Ti2RuAu2 [I4/mmm] by r²SCAN (remark: the magnetic order is undecided) -> maximum on-site magnetic moment 0.26 μ_B, μ0M 0.00 T, Fermi-level spin polarization magnitude 16 %, ferromagnetic stabilization energy relative to the lowest competing magnetic order 1 meV per magnetic atom
La8Ni4Br7 [C2/m] by r²SCAN (remark: the magnetic order is undecided) -> maximum on-site magnetic moment 0.24 μ_B, μ0M 0.00 T, Fermi-level spin polarization magnitude 0.00 %, ferromagnetic stabilization energy relative to the lowest competing magnetic order -3 meV per magnetic atom
AgAl7F24 [P-1] by r²SCAN0 (remark: the magnetic order is undecided) -> maximum on-site magnetic moment 1.16 μ_B, μ0M 0.07 T, ferromagnetic stabilization energy relative to the lowest competing magnetic order 0.0 meV per magnetic atom
Co2TaTe2 [Pnma] by r²SCAN+rVV10 -> maximum on-site magnetic moment 1.12 μ_B, μ0M 0.00 T, Fermi-level spin polarization magnitude 0.00 %, ferromagnetic stabilization energy relative to the lowest competing magnetic order -19.5 meV per magnetic atom
FeCo3B4 [Pm] by r²SCAN (remark: the magnetic order is undecided) -> maximum on-site magnetic moment 1.67 μ_B, μ0M 0.20 T, Fermi-level spin polarization magnitude 52 %, ferromagnetic stabilization energy relative to the lowest competing magnetic order 1 meV per magnetic atom
Bi4Sc11MoS24 [Pm] by r²SCAN (remark: the magnetic order is undecided) -> maximum on-site magnetic moment 1.94 μ_B, μ0M 0.04 T
Ca16Sn15WO48 [R3] by B3LYP (remark: the magnetic order is undecided) -> maximum on-site magnetic moment 0.83 μ_B, μ0M 0.02 T
Cu15O8 [R-3m] by r²SCAN+U+rVV10 (remark: the magnetic order is undecided) -> maximum on-site magnetic moment 0.08 μ_B, μ0M 0.03 T, Fermi-level spin polarization magnitude 63 %
Nb2Fe3Al3 [R-3m] by r²SCAN -> maximum on-site magnetic moment 2.39 μ_B, μ0M 0.00 T, Fermi-level spin polarization magnitude 0.00 %, ferromagnetic stabilization energy relative to the lowest competing magnetic order -51 meV per magnetic atom
Ga8Ti7OsO28 [P1] by r²SCAN (remark: the magnetic order is undecided) -> maximum on-site magnetic moment 0.84 μ_B, μ0M 0.04 T
Sc16Pt7Ge8 [Pm] by r²SCAN -> maximum on-site magnetic moment 0.10 μ_B, μ0M 0.02 T, Fermi-level spin polarization magnitude 6 %
AgNiVO4 [Pnma] by r²SCAN+rVV10 -> maximum on-site magnetic moment 1.61 μ_B, μ0M 0.00 T, ferromagnetic stabilization energy relative to the lowest competing magnetic order -5 meV per magnetic atom
ThVB2 [Pnma] by r²SCAN -> maximum on-site magnetic moment 1.63 μ_B, μ0M 0.00 T, Fermi-level spin polarization magnitude 0.00 %, ferromagnetic stabilization energy relative to the lowest competing magnetic order -98 meV per magnetic atom
tricobalt boride [Pnma] by r²SCAN -> maximum on-site magnetic moment 1.52 μ_B, μ0M 1.34 T, Fermi-level spin polarization magnitude 62 %; vs expt.: ordered moment 1.116 μB (for Co, saturation magnetization), saturation moment per atom 0.84 μB (Fe3C type, bulk magnetic measurements)
LiLa2FeO6 [R-3] by HSE06+D3 -> maximum on-site magnetic moment 2.56 μ_B, μ0M 0.00 T, ferromagnetic stabilization energy relative to the lowest competing magnetic order -11 meV per magnetic atom
Ba5Ru2O10 [P63/mmc] by r²SCAN -> maximum on-site magnetic moment 1.43 μ_B, μ0M 0.00 T, ferromagnetic stabilization energy relative to the lowest competing magnetic order -43 meV per magnetic atom
HoNi4Au [F-43m] by r²SCAN (remark: 4f moments left out) -> maximum on-site magnetic moment 0.41 μ_B, μ0M 0.19 T, Fermi-level spin polarization magnitude 69 %, ferromagnetic stabilization energy relative to the lowest competing magnetic order 7 meV per magnetic atom
Bi23Cu8CmO48 [C2] by r²SCAN+U (remark: the magnetic order is undecided) -> maximum on-site magnetic moment 6.36 μ_B, μ0M 0.07 T, ferromagnetic stabilization energy relative to the lowest competing magnetic order 0.0 meV per magnetic atom
copper orthoborate [P-1] by r²SCAN+U+rVV10 -> maximum on-site magnetic moment 0.73 μ_B, μ0M 0.00 T, ferromagnetic stabilization energy relative to the lowest competing magnetic order -6 meV per magnetic atom
NiRh3 [P6_3/mmc] by r²SCAN -> maximum on-site magnetic moment 1.07 μ_B, μ0M 0.70 T, Fermi-level spin polarization magnitude 26 %, ferromagnetic stabilization energy relative to the lowest competing magnetic order 54 meV per magnetic atom
SrSc3Mg2 [P-6m2] by r²SCAN+rVV10 -> maximum on-site magnetic moment 0.40 μ_B, μ0M 0.00 T, Fermi-level spin polarization magnitude 0.00 %, ferromagnetic stabilization energy relative to the lowest competing magnetic order -18.7 meV per magnetic atom
CoNiGa2 [Fm-3m] by r²SCAN -> maximum on-site magnetic moment 1.18 μ_B, μ0M 0.33 T, Fermi-level spin polarization magnitude 23 %, ferromagnetic stabilization energy relative to the lowest competing magnetic order 35 meV per magnetic atom
CoNi2N [Cmmm] by r²SCAN -> maximum on-site magnetic moment 2.13 μ_B, μ0M 0.00 T, Fermi-level spin polarization magnitude 0.00 %, ferromagnetic stabilization energy relative to the lowest competing magnetic order -9 meV per magnetic atom
CaMnC [P4/mmm] by r²SCAN -> maximum on-site magnetic moment 3.02 μ_B, μ0M 0.00 T, Fermi-level spin polarization magnitude 0.00 %, ferromagnetic stabilization energy relative to the lowest competing magnetic order -160 meV per magnetic atom